Calculated properties

Within DFT-HSE06, the (11-20) surface of SrZn2In [R3m] (4.4 Å film) (remark: doubtful: it includes the strain energy of another functional's geometry) is found to have a surface energy of 0.69 J m⁻².
A sheet of PdSnS4 [P2/m] (thickness of 2 layers) was studied in HSE06+D3, where its average nearest-neighbor distance ⟨dNN⟩ equals 2.409 angstrom, its thickness excluding van der Waals radii equals 8.511 angstrom and its mean spacing of neighbouring layers equals 5.717 angstrom.
Within DFT-HSE06, substitutional zinc on the silver site (Zn_Ag) in CaAg2S2 [P-3m1] (1 of 18 replaced) is found to have a calculated largest energy gap near the Fermi level of 1.761 eV and a calculated electronic gap between occupied and empty levels of 0.000 eV.
ScBi4SbTe9 [Cm] was studied in rVV10, where its mean atomic volume equals 35.0 Å3/atom.
Ca2MgCu3Sn4 [C222] was studied in DFT-PBEsol, where its average DOS within approximately ±0.4 eV of the Fermi level equals 0.363 states/eV per atom.
The (11-20) surface of GaB2P2Sb [P3m1] (5.4 Å film) was studied in DFT-r2SCAN, where its average nearest-neighbor distance ⟨dNN⟩ equals 2.023 angstrom, its geometric slab thickness excluding atomic radii equals 4.358 angstrom and its shortest nearest-neighbor distance equals 1.799 angstrom.
Within DFT-r2SCAN, an ordered Cd0.5Zn0.5S(100) slab [Pna21] (film 10.2 angstroms in thickness) is found to have an E_vac − E_CBM of 3.96 eV.
Within HISS, a zircon-type ScVO4(110) slab (film 9.6 angstroms in thickness) is found to have a calculated minimum direct band gap of 4.828 eV. As measured, bulk ScVO4 (I41/amd) has an optical gap of 3.49 eV (77 K, lowest band of the luminescence excitation spectrum).